Simulation summary

ZrTa5C6 [C2/m]; DFT-r2SCAN; computed bandgap 0.00 eV
L11 PtCu [R-3m, no. 166], -2% uniaxial strain along [0001]; DFT-PBE; mean lateral strain ε_lat 0.529 %
C15 MgZn2; DFT-r2SCAN; V/N 16.0 Å³/atom [lab value: MgZn2 (P63/mmc): volume 16.23 Å³/atom (diffraction)]
Sc2GaN3 [P-3m1, no. 164]; DFT-PBE; C33 408.4 GPa; C44 85.88 GPa; Poisson's ratio (Voigt–Reuss–Hill average) 0.279; longitudinal acoustic velocity (polycrystalline average) 8.141 km s⁻¹; shear sound speed (polycrystalline) 4.510 km s⁻¹; Θ_D (elastic) 673.7 K
SrZn2As2 [P-3m1, no. 164]; DFT-PBE; E_form -0.66 eV atom⁻¹
NaLi2CuTiSe4 [P-42m], -3% biaxial strain in the (001) plane, other dimensions held; DFT-PBE; electron effective mass 1.20 m_e
CuFeSeTe [Pmm2, no. 25], -1.6% biaxial strain in the (001) plane; rev-vdW-DF2; distance from selenium to the furthest atom in its first coordination sphere 2.418 Å; out-of-plane strain ε_⊥ for the (001) orientation 1.478 %
ordered W0.5Mo0.5N [Pmm2, no. 25]; DFT-r2SCAN; a-axis length 2.860 Å; b 2.873 Å; c-axis length 4.964 Å; D_calc 12.53 g/cm^3; mean nearest-neighbor separation 2.171 Å; min. N–1NN distance 2.152 Å
HfCo6Ge6 [P6/mmm, no. 191], +2% uniaxial strain along [11-20]; DFT-PBE; N(E) within ~0.4 eV of E_F 0.693 states/eV per atom
KAsCO [R3m]; DFT-r2SCAN; computed bandgap 3.29 eV
CuAu-ordered InGaSb2 [P-4m2]; DFT-PBE; D_calc 5.354 g/cm^3; mean nearest-neighbor separation 2.753 Å; a-axis length 4.539 Å; c-axis length 6.444 Å; ⟨d_NN⟩ (Sb site, 4-fold coordination) 2.785 Å
MgSnGe2O4 [Cm, no. 8]; rev-vdW-DF2; a-axis length 4.749 Å; b 4.425 Å; c-axis length 10.74 Å; D_calc 5.256 g/cm^3; mean nearest-neighbor separation 1.973 Å; lattice angle β of the conventional cell 99.49 deg